Calculated properties

AlTlSb₂ (I4̄2d, #122) by MS-B86bl => volume 33.4 Å³ per atom
beta-MoB (Cmcm), +1.6% biaxial strain in the (001) plane by HSE => volume 10.4 Å³ per atom [expt.: unstrained MoB (I41/amd): volume 10.23 Å³/atom (diffraction)]
W₂Cu₃Zn (P4/mmm, #123) by DFT-LDA => volume 12.7 Å³ per atom
LaGdCo₆B₄ (P6/mmm, #191) by MACE-MPA-0 (machine-learned potential) => volume 11.2 Å³ per atom
Pb5S4Se (R-3m) by DFT-LDA => volume 25.0 Å³ per atom
TiAuGa (F-43m), -2.4% biaxial strain in the (001) plane by r²SCAN => volume 18.2 Å³ per atom
Mn₂FeSi₃ (Cmmm, #65) by HSE => volume 13.9 Å³ per atom
RbMgBiBr₆ (P312, #149) by DFT-LDA (remark: doubtful: it relaxed to a cell whose proportions differ from the given one's by over 8%) => volume 33.8 Å³ per atom
Sr₄Rh₄PbSi₃ (I4mm, #107) by GGA-PBEsol => volume 23.8 Å³ per atom
LuNi₄Sn (Cmmm, #65) by GGA-PBEsol => volume 14.5 Å³ per atom [expt.: LuNi4Sn (F-43m): volume 14.18 Å³/atom (diffraction)]
Hf₃ZrC₄ (Pmmm, #47) by r²SCAN => volume 12.6 Å³ per atom
In2TeS (Pmn21), +1% uniaxial strain along [001] by PET-OMat-S (machine-learned potential) => volume 31.0 Å³ per atom